DFT results

Cu5Ni2O7 in P1 | DFT (r2SCAN) | total magnetic moment per atom 0.0 μB/atom
Co2PdCl6 in P-3m1 | r2SCAN+U (remark: the magnetic order is undecided) | total magnetic moment per atom 0.4 μB/atom
monoclinic Li$_{2}$O in P2/m | r2SCANh | formation enthalpy -1.9 eV atom⁻¹ [observed: Li2O (Fm-3m): formation enthalpy = -590.8 kJ/mol]
triclinic Mn$_{2}$TiVO$_{6}$ in P1 | r2SCAN+U | largest site-resolved magnetic moment 4.11 μB | J$_{s}$ 0.11 T | energy by which FM order is favored over the best competing order -13 meV per magnetic atom
NaNbO3 in Im-3 | DFT (r2SCAN) | V/N 12 Å³/atom [observed: NaNbO3 (Pbcm): volume = 11.92 Å³/atom (diffraction)]
Pd3V2F12 in R-3 | r2SCAN+U | V/N 13 Å³/atom
W4Os3B3 in P63mc, no spin | DFT (r2SCAN) | bulk modulus B 355 GPa
hexagonal Zr$_{6}$NiSn$_{2}$ in P$\bar{6}$2m, no spin | DFT (r2SCAN) | formation enthalpy -0.5 eV atom⁻¹
tetragonal KBaBi in P4/nmm | DFT (r2SCAN) | formation enthalpy -0.8 eV atom⁻¹
orthorhombic ZrTiB$_{4}$ in Immm | the RPA on formation and cohesion (on PBEsol's orbitals) (remark: from hcp Zr and hcp Ti) | random-phase-approximation (RPA) formation energy -1.02 eV atom⁻¹
rhombohedral GdTi$_{6}$Sn$_{4}$ in R$\bar{3}$m | DFT (r2SCAN) | shear modulus μ 56 GPa | E-modulus 141 GPa
Tl3InCl6 in Fm-3m | r2SCAN+rVV10 | total magnetic moment per atom 0.0 μB/atom
LiLuTeSe in P-3m1 | r2SCAN+rVV10 | density 6.58 g/cm^3 | signed distance to the hull of all other phases (positive above) 39 meV atom⁻¹ | cohesion energy 4.50 eV atom⁻¹
MnSc2Se4 in Fd-3m | DFT (r2SCAN) | formation enthalpy -1.7 eV atom⁻¹
cubic TbInF$_{6}$ in Fm$\bar{3}$m | DFT (r2SCAN) | density 4.17 g/cm^3 | signed distance to the hull of all other phases (positive above) 66 meV atom⁻¹
orthorhombic RbNaTe in Pbca | DFT (r2SCAN) | density 3.61 g/cm^3 | signed distance to the hull of all other phases (positive above) 45 meV atom⁻¹ | cohesion energy 2.53 eV atom⁻¹